Na2Li2B2O5 (P1)
functional: MACE-MPA-0 (machine-learned potential)
Voigt–Reuss–Hill shear modulus: 26.38 GPa
isotropic Young's modulus in the Voigt–Reuss–Hill (VRH) scheme: 68.38 GPa
Γ-point frequency of the computational cell's topmost phonon branch: 1333 cm-1
mixing enthalpy with respect to C2/c Na4B2O5 and C2/c Li4B2O5: 9.679 meV per atom
Poisson's ratio (Hill): 0.296
longitudinal wave speed cL in a polycrystal: 6.318 km/s

Sn2SiGe3 (P3m1)
functional: PET-MAD-S 1.6 (machine-learned potential)
Voigt–Reuss–Hill shear modulus: 30.20 GPa
isotropic Young's modulus in the Voigt–Reuss–Hill (VRH) scheme: 76.75 GPa
C11: 100.0 GPa
C12: 37.30 GPa
C13: 30.01 GPa
C33: 107.2 GPa

CsCl-type CsBr (Pm-3m)
functional: PET-OMAD-S (machine-learned potential)
Voigt–Reuss–Hill shear modulus: 9.07 GPa
isotropic Young's modulus in the Voigt–Reuss–Hill (VRH) scheme: 22.76 GPa
C11: 30.14 GPa
C12: 8.05 GPa
C44: 7.95 GPa
Poisson's ratio (Hill): 0.254
observed: shear modulus = 8.9 GPa (polycrystal, 293 K, Hill average computed from single-crystal elastic constants), Young's modulus = 22 GPa, C11 = 30.63 GPa (CsCl type, single crystal, 298 K), C12 = 8.07 GPa (CsCl type, single crystal, 298 K), C44 = 7.5 GPa (single crystal, 293 K, ultrasonic), Poisson's ratio = 0.259 (polycrystal, 300 K, Hill average computed from single-crystal elastic constants)

Ta2ZrSi9C12 (P31m)
functional: SevenNet-l3i5 (machine-learned potential)
Voigt–Reuss–Hill shear modulus: 89.32 GPa
isotropic Young's modulus in the Voigt–Reuss–Hill (VRH) scheme: 232.0 GPa
Γ-point frequency of the computational cell's topmost phonon branch: 821.0 cm-1
mixing enthalpy with respect to P3m1 TaSi3C4 and P3m1 ZrSi3C4: -20.84 meV per atom
Poisson's ratio (Hill): 0.299
longitudinal wave speed cL in a polycrystal: 7.827 km/s

ordered AlP0.5Sb0.5 (P3m1)
functional: GGA-PBE
Voigt–Reuss–Hill shear modulus: 34.75 GPa
isotropic Young's modulus in the Voigt–Reuss–Hill (VRH) scheme: 87.65 GPa
C11: 111.1 GPa
C12: 39.24 GPa
C13: 29.51 GPa
C33: 132.4 GPa

cubic BaSnO3 (Pm-3m)
functional: optB86b-vdW
Voigt–Reuss–Hill shear modulus: 95.65 GPa
isotropic Young's modulus in the Voigt–Reuss–Hill (VRH) scheme: 235.4 GPa
C11: 275.7 GPa
C12: 80.67 GPa
C44: 94.43 GPa
Poisson's ratio (Hill): 0.231
observed: shear modulus = 99.9 GPa (cubic, ceramic, 298 K, about 95% dense), Young's modulus = 244 GPa (powder, ultrasonic pulse-echo), Poisson's ratio = 0.22 (cubic, ceramic, 298 K, about 95% dense, derived from measured E and G)

PtPdSe4O10 (P-1)
functional: rVV10
Voigt–Reuss–Hill shear modulus: 18.56 GPa
isotropic Young's modulus in the Voigt–Reuss–Hill (VRH) scheme: 45.67 GPa
Γ-point frequency of the computational cell's topmost phonon branch: 741.1 cm-1
mixing enthalpy with respect to C2/c PtSe2O5 and C2/c PdSe2O5: -0.928 meV per atom
Poisson's ratio (Hill): 0.230

Pb2SnCd3Au9 (R3)
functional: MACE-MPA-0 (machine-learned potential)
Voigt–Reuss–Hill shear modulus: 10.00 GPa
isotropic Young's modulus in the Voigt–Reuss–Hill (VRH) scheme: 28.54 GPa
Γ-point frequency of the computational cell's topmost phonon branch: 132.6 cm-1
Poisson's ratio (Hill): 0.427
longitudinal wave speed cL in a polycrystal: 2.474 km/s
transverse elastic wave velocity in the polycrystal: 0.882 km/s

galena (PbS) (Fm-3m)
functional: GGA-PBE
Voigt–Reuss–Hill shear modulus: 29.68 GPa
isotropic Young's modulus in the Voigt–Reuss–Hill (VRH) scheme: 74.91 GPa
C11: 122.5 GPa
C12: 17.49 GPa
C44: 19.87 GPa
Poisson's ratio (Hill): 0.262
observed: shear modulus = 33 GPa (cubic, polycrystal, 293 K, isotropic average from single-crystal data), Young's modulus = 70.2 GPa (300 K, ultrasonic pulse-echo), C11 = 127 GPa (galena, single crystal, 298 K), C12 = 29.8 GPa (cubic), C44 = 24.8 GPa (cubic), Poisson's ratio = 0.28 (300 K, ultrasonic pulse-echo)

NiFe3Lu2B4C2 (C222)
functional: PET-OMat-S (machine-learned potential)
Voigt–Reuss–Hill shear modulus: 72.82 GPa
isotropic Young's modulus in the Voigt–Reuss–Hill (VRH) scheme: 192.5 GPa
Γ-point frequency of the computational cell's topmost phonon branch: 1279 cm-1
mixing enthalpy with respect to I4/mmm LuNi2B2C and I4/mmm LuFe2B2C: 13.49 meV per atom
Poisson's ratio (Hill): 0.322
longitudinal wave speed cL in a polycrystal: 5.768 km/s

PdCoFe (I4mm)
functional: PET-OMat-S (machine-learned potential)
remark: doubtful: it relaxed to a cell whose proportions differ from the given one's by over 8%
Voigt–Reuss–Hill shear modulus: 53.75 GPa
isotropic Young's modulus in the Voigt–Reuss–Hill (VRH) scheme: 145.8 GPa
C11: 203.1 GPa
C12: 150.9 GPa
C13: 154.4 GPa
C33: 200.8 GPa

ordered NiGe0.5Si0.5 (Pmn2_1)
functional: SevenNet-l3i5 (machine-learned potential)
Voigt–Reuss–Hill shear modulus: 45.74 GPa
isotropic Young's modulus in the Voigt–Reuss–Hill (VRH) scheme: 125.2 GPa

Cd2STe (P3m1)
functional: Stillinger-Weber (force field)
Voigt–Reuss–Hill shear modulus: 26.18 GPa
isotropic Young's modulus in the Voigt–Reuss–Hill (VRH) scheme: 66.60 GPa
C11: 81.09 GPa
C12: 31.33 GPa
C13: 29.95 GPa
C33: 94.61 GPa

Pt3Co2Fe (C2/m)
functional: EAM (force field)
Voigt–Reuss–Hill shear modulus: 62.54 GPa
isotropic Young's modulus in the Voigt–Reuss–Hill (VRH) scheme: 171.9 GPa
Poisson's ratio (Hill): 0.374
longitudinal wave speed cL in a polycrystal: 4.366 km/s
transverse elastic wave velocity in the polycrystal: 1.956 km/s
ΘD (elastic): 280.5 K

In4Sb2AsP (P-42m)
functional: GGA-PBE
remark: doubtful
Voigt–Reuss–Hill shear modulus: 19.12 GPa
isotropic Young's modulus in the Voigt–Reuss–Hill (VRH) scheme: 50.05 GPa
Poisson's ratio (Hill): 0.309
empirically estimated Vickers hardness: 2.886 GPa
longitudinal wave speed cL in a polycrystal: 3.639 km/s
transverse elastic wave velocity in the polycrystal: 1.912 km/s

TiCsI3 (Pm-3m)
functional: SevenNet-l3i5 (machine-learned potential)
Voigt–Reuss–Hill shear modulus: 10.47 GPa
isotropic Young's modulus in the Voigt–Reuss–Hill (VRH) scheme: 26.60 GPa
C11: 37.93 GPa
C12: 9.96 GPa
C44: 8.62 GPa
Γ-point frequency of the computational cell's topmost phonon branch: 139.5 cm-1

MgCdZnO3 (P3m1)
functional: SevenNet-l3i5 (machine-learned potential)
Voigt–Reuss–Hill shear modulus: 57.21 GPa
isotropic Young's modulus in the Voigt–Reuss–Hill (VRH) scheme: 152.2 GPa
C11: 225.7 GPa
C12: 111.0 GPa
C13: 101.3 GPa
C33: 264.1 GPa

NbTaHf2C4 (C2/m)
functional: SevenNet-l3i5 (machine-learned potential)
Voigt–Reuss–Hill shear modulus: 167.2 GPa
isotropic Young's modulus in the Voigt–Reuss–Hill (VRH) scheme: 417.5 GPa
Poisson's ratio (Hill): 0.249

FeNiSi2 (Pmn21)
functional: MACE-MPA-0 (machine-learned potential)
Voigt–Reuss–Hill shear modulus: 103.7 GPa
isotropic Young's modulus in the Voigt–Reuss–Hill (VRH) scheme: 259.1 GPa
Poisson's ratio (Hill): 0.249
longitudinal wave speed cL in a polycrystal: 7.187 km/s
transverse elastic wave velocity in the polycrystal: 4.156 km/s
ΘD (elastic): 603.3 K

AlIn5AsNSb4 (Pm)
functional: PET-OMAD-S (machine-learned potential)
Voigt–Reuss–Hill shear modulus: 20.40 GPa
isotropic Young's modulus in the Voigt–Reuss–Hill (VRH) scheme: 53.79 GPa
Γ-point frequency of the computational cell's topmost phonon branch: 473.6 cm-1
mixing enthalpy with respect to Pm In5AlAs2Sb4 and Pm In5AlN2Sb4: 19.22 meV per atom
Poisson's ratio (Hill): 0.318
longitudinal wave speed cL in a polycrystal: 3.670 km/s

GeSb2STe3 (R3m)
functional: LDA
Voigt–Reuss–Hill shear modulus: 28.82 GPa
isotropic Young's modulus in the Voigt–Reuss–Hill (VRH) scheme: 71.69 GPa
C11: 93.96 GPa
C12: 26.81 GPa
C13: 31.28 GPa
C33: 60.18 GPa

Cu4SiGeO8 (I-4m2)
functional: SevenNet-0 (machine-learned potential)
Voigt–Reuss–Hill shear modulus: 35.69 GPa
isotropic Young's modulus in the Voigt–Reuss–Hill (VRH) scheme: 92.67 GPa
Γ-point frequency of the computational cell's topmost phonon branch: 835.2 cm-1
mixing enthalpy with respect to I41/amd Cu2SiO4 and I41/amd Cu2GeO4: 2.638 meV per atom
Poisson's ratio (Hill): 0.298
longitudinal wave speed cL in a polycrystal: 4.948 km/s

ordered ZnSe0.75Te0.25 (Amm2)
functional: PET-MAD-S 1.6 (machine-learned potential)
Voigt–Reuss–Hill shear modulus: 28.13 GPa
isotropic Young's modulus in the Voigt–Reuss–Hill (VRH) scheme: 72.29 GPa
Poisson's ratio (Hill): 0.285
longitudinal wave speed cL in a polycrystal: 4.170 km/s
transverse elastic wave velocity in the polycrystal: 2.286 km/s
ΘD (elastic): 262.6 K

Ni2CeSiGe (I4mm)
functional: GGA-PBE
Voigt–Reuss–Hill shear modulus: 53.26 GPa
isotropic Young's modulus in the Voigt–Reuss–Hill (VRH) scheme: 139.9 GPa
C11: 203.4 GPa
C12: 76.98 GPa
C13: 94.94 GPa
C33: 187.8 GPa